Computed values

Within WC, pyrite-type NiAs2 (Pa-3) is found to have a calculated electronic band gap of 0.00 eV. Measurements on NiAs2 (β, rammelsbergite, marcasite type, Pnnm) find a band gap of 0.05 eV (ceramic, approximate thermal gap from 400-500 K data, sintered sample, resistivity versus temperature).
CuAgI2 (P-4m2) was studied in PBEsol, where its incompressibility equals 41 GPa.
Within LDA, rock-salt CsF (Fm-3m) is found to have a polycrystalline shear modulus in the Voigt-Reuss-Hill approximation of 12.32 GPa, a Young's modulus (Voigt–Reuss–Hill average) of 33.02 GPa, a C11 of 69.29 GPa, a C12 of 16.96 GPa and a C44 of 7.04 GPa. In experiments on it, the shear modulus is 9.61 GPa (NaCl structure, polycrystal, 298 K, Voigt-Reuss-Hill average of single-crystal constants, from single-crystal elastic constants), the Young's modulus is 25.41 GPa (NaCl structure, polycrystal, 298 K, Voigt-Reuss-Hill average of single-crystal constants, from single-crystal elastic constants), the C11 is 44.06 GPa (NaCl structure), the C12 is 12.45 GPa (300 K) and the C44 is 7.03 GPa (NaCl structure, single crystal, 298 K, adiabatic, ultrasonic).
cubic TiC (under biaxial strain of +1.6% in the (001) plane, other dimensions fixed) was studied in GFN1-xTB (tight binding), where its elastic strain energy equals 9.629 meV atom⁻¹ and its average of the two in-plane principal stresses (tension taken as positive) equals 9.273 GPa.
CuAgIrRh (P3m1) was studied in r²SCAN, where its cell volume per atom equals 14.3 Å³/atom.
cubic BAs (F-43m) (+2.4% biaxial strain in the (001) plane) was studied in GFN1-xTB (tight binding), where its cell volume per atom equals 13.5 Å³/atom. Experiment gives unstrained BAs (F-43m) a volume of 13.63 Å³/atom (diffraction).
Within vdW-DF-cx, InP (-1% (110) biaxial strain) is found to have a cell volume per atom of 25.3 Å³/atom. In experiments on unstrained InP (F-43m), the volume is 25.41 Å³/atom (diffraction).
D022 TaAl3 (I4/mmm) (-2.4% biaxial strain in the (110) plane) was studied in EAM (force field), where its lowest optical-branch frequency at the BZ center (negative for an imaginary mode) equals 117.3 1/cm.